| formula | symmetry | system | method | result | lab value |
|---|---|---|---|---|---|
| PbPt6Sb | P4/mmm | uniaxial [110] strain of +1.5% | GGA-PBE | strain averaged over the two transverse directions -0.634 % | - |
| NbWS4 | P-6m2 | +3.38% shear strain between [1-100] and [11-20] | GFN1-xTB (tight binding) | near-Fermi-level density of states (DOS, window half-width ≈ 0.2 eV) 0.733 states/eV per atom; E(ε) − E(0) 3.320 meV/atom; shear stress σs 1.920 GPa | - |
| fcc Ni | - | - | r²SCAN | cell volume per atom 10.6 A^3/atom | volume 10.94 Å³/atom (293 K, diffraction) |
| TaLuN2F2 | P-4m2 | - | SevenNet-0 (machine-learned potential) | formation energy -2.26 eV/atom | - |
| TiWCo4 | F-43m | - | LDA (VWN) | magnetic moment 0.13 μB per atom | - |
| Ni2Pd5Co3 | P3m1 | - | SevenNet-l3i5 (machine-learned potential) | elastic constant C44 50.51 GPa; Poisson's ratio (Voigt–Reuss–Hill average) 0.354; longitudinal wave velocity of the polycrystalline aggregate 5.136 km/s; isotropic aggregate VS 2.444 km/s; Debye temperature derived from elastic moduli 344.6 K | - |
| Ni3CoZr4Si4 | Pm | - | GGA-PBE | formation energy -0.90 eV/atom | - |
| TiZrHf2O8 | Cm | - | GGA-PBE | cell volume per atom 10.7 A^3/atom | - |
| CoPtPdZn | Pmm2 | +2% biaxial strain in the (100) plane, other dimensions held | GGA-PBEsol | N(EF) 0.979 states/eV per atom; average band velocity magnitude at EF 2.514 10⁵ m/s; spin polarization ratio near the Fermi energy -72.55 %; largest single-site spin moment (m_max) 1.988 Bohr magnetons | - |
| anatase (TiO2) | - | uniaxial [001] strain of -1.2% | PET-MAD-S 1.6 (machine-learned potential) | E(ε) − E(0) 0.631 meV/atom; uniaxial tensile stress (negative in compression) -1.446 GPa | - |
| Ti2CN | Pmmn | +1.6% uniaxial strain along [100] | SCAN | near-Fermi-level density of states (DOS, window half-width ≈ 0.2 eV) 0.268 states/eV per atom | - |
| BiBaLi | P-62m | uniaxial [0001] strain of +2% | GGA-PBE | lattice parameter along the a axis 8.335 Å; lattice parameter c 5.178 Å; theoretical density 5.649 g/cm³; average nearest-neighbour interatomic distance 3.344 Å; shortest Bi–neighbor distance in the first coordination shell 3.247 Å; longest Bi–neighbour distance in the first coordination sphere 3.591 Å | - |
| Ti2SrBaO6 | Fm-3m | - | DFT-LDA | formation energy -3.56 eV/atom | - |
| α-MoNa2O4 | - | +1% biaxial strain parallel to (001) | BLYP | E(ε) − E(0) 0.872 meV/atom; average of the two in-plane principal stresses (tension taken as positive) 0.929 GPa | - |
| HfLi2N2 | P-3m1 | - | GGA-PBE | GH 118.6 GPa; Young's modulus (Voigt–Reuss–Hill average) 274.9 GPa; elastic constant C11 363.4 GPa; elastic constant C12 64.18 GPa; elastic constant C13 53.94 GPa | - |
| ordered In0.75Al0.25As | R3m | - | GGA-PBEsol | lattice parameter along the a axis 4.234 Å; lattice parameter c 41.50 Å; theoretical density 5.190 g/cm³; average nearest-neighbour interatomic distance 2.565 Å; shortest In–neighbor distance in the first coordination shell 2.612 Å; longest In–neighbour distance in the first coordination sphere 2.647 Å | - |